Computed values

beta-lutetium pyrosilicate, (110)-oriented surface, 10.6 Å thick layer / PET-OMAD-S (machine-learned potential) / surface energy σ 0.8 J m-2
rhombohedral Ge₃C (R3m, no. 160), (11-20)-oriented surface, 5.5 Å thick layer / PBEsol (remark: doubtful: it includes the strain energy of another functional's geometry) / surface energy σ 0.8 J m-2
monoclinic Ag₃PtAu₂ (C2, no. 5) / r2SCAN / DOS within ~0.4 eV of E_F 0.290 states/eV per atom / enthalpy of mixing ΔH_mix from the C2/c end members Ag₂Au and Pt₂Au -24.29 meV/atom
orthorhombic Ge₂N₂O (Cmc2₁, no. 36), (010)-oriented surface, 5.8 Å thick layer / PBE+D3(BJ) / electron affinity χ 5.0 eV
orthorhombic Mg₃ZnO₄ (Cmmm, no. 65) / SevenNet-l3i5 (machine-learned potential) / formation energy per atom -2.4 eV/atom
orthorhombic cadmium diphosphide / r2SCAN / unit-cell edge length a 9.936 Å / b-axis length 5.429 Å / c 5.193 Å; vs experiment: a = 9.9, b = 5.408, c = 5.171 Å (diffraction, on the paper's own axes)
Ta2NbRu9 (Cmmm) / WC (remark: doubtful: it includes the strain energy of another functional's geometry) / formation energy per atom -0.2 eV/atom
trigonal Si₆CGe₅ (P3m1, no. 156), As_Ge (site 1 of 5), 1/15 substitution / PBE / DOS within ~0.4 eV of E_F 0.112 states/eV per atom
AuTl2 (I4/mcm) / PBEsol / DOS within ~0.4 eV of E_F 0.441 states/eV per atom
orthorhombic Ga₄AlP₅ (Imm2, no. 44), (100)-oriented surface, 7.8 Å thick layer / r2SCAN+D3(BJ) / surface energy σ 1.1 J m-2
AuCuSn8 (C222), (010) surface, 6.1 Å film / r2SCAN / calculated band gap 0.0 eV
cristobalite-like boron phosphate, Si_B, 1/5 substitution / PBE / substitution energy 3.4 eV
4H(b)-tantalum diselenide, I_Se (site 1 of 2), 1/24 substitution / PBE+D3(BJ) / DOS within ~0.4 eV of E_F 0.548 states/eV per atom
orthorhombic BaSr (Cmmm, no. 65), (010)-oriented surface, 13.4 Å thick layer / MACE-MPA-0 (machine-learned potential) / surface energy σ 0.3 J m-2
orthorhombic HfZr₃Si₈ (C222, no. 21), W_Zr (next to 10 Si and 4 Zr), W doping level: 16.7% / SCAN / DOS within ~0.4 eV of E_F 0.274 states/eV per atom
cubic rubidium bromide (Pm-3m, no. 221), (110)-oriented surface, 11.2 Å thick layer / HSE06@PBE / calculated E_g (direct) 4.927 eV; vs experiment: bulk RbBr (rocksalt, Fm-3m): band gap = 7.4 eV
tetragonal lithium nickel oxide (I4₁/amd, no. 141), (001)-oriented surface, 8.3 Å thick layer / PBE / calculated band gap 0.0 eV; vs experiment: bulk LiNiO2 (R-3m): band gap = 0.4 eV (powder)
trigonal TiMoN₂ (P3m1, no. 156), P_N (site 4 of 4), P doping level: 6.25% / PBE / DOS within ~0.4 eV of E_F 0.519 states/eV per atom / DOS spin polarization near E_F -2.18 % / total spin magnetic moment of the cell 1.765 μB / maximum local spin moment 0.240 μB
tetragonal CeCu₂Ge₂ (I4/mmm, no. 139), (100)-oriented surface, 8.2 Å thick layer / PBEsol / average nearest-neighbour interatomic distance 2.528 Å / film thickness measured between the outermost atomic centers 6.479 Å / minimum interatomic distance 2.370 Å
In2Ga2AlSb5 (R3m), (11-20) surface, 4.5 Å film / PET-MAD-S 1.6 (machine-learned potential) / surface energy σ 0.4 J m-2
HgZn5Se6 (Pm), neutral Zn vacancy (site 1 of 5), 24-atom cell / r2SCAN / mean outward relaxation of the nearest neighbours around the defect -0.088 Å / greatest distance moved by any host atom 0.183 Å
tetragonal tungsten digermanide (I4/mmm, no. 139), V_W⁰, supercell size: 27 atoms / PBE / DOS within ~0.4 eV of E_F 0.252 states/eV per atom
CoMg2Zn2O5 (Imm2) / LDA / net magnetic moment μ 0.3 μ_B/atom
zinc-blende indium arsenide / PBEsol (remark: doubtful) / Hill shear modulus 22.85 GPa / VRH-averaged elastic modulus E 60.32 GPa / elastic tensor component C11 76.40 GPa / elastic tensor component C12 45.52 GPa / elastic tensor component C44 29.72 GPa / Poisson's ratio ν_H in the Hill approximation 0.320; vs experiment: shear modulus = 28 GPa, Young's modulus = 76 GPa (polycrystal), C11 = 83.29 GPa (zinc blende, 300 K), C12 = 45.3 GPa, C44 = 39.6 GPa (single crystal, 298 K, adiabatic), Poisson's ratio = 0.3